Calculated properties

CHGNet 0.3.0 (machine-learned potential) run on alpha-sodium molybdate finished: mean atomic volume = 14.1 A^3/atom; vs measured: volume 13.50 Å³/atom (298 K, diffraction)
LDA run on high quartz (silica) finished: mean atomic volume = 13.4 A^3/atom; vs measured: volume 13.23 Å³/atom (diffraction)
LDA run on In3AlB2N6 (Cm) finished: mean atomic volume = 11.3 A^3/atom
PBE+D3(BJ) run on orthorhombic SiMoN₂F₄ (Amm2) finished: mean atomic volume = 14.5 A^3/atom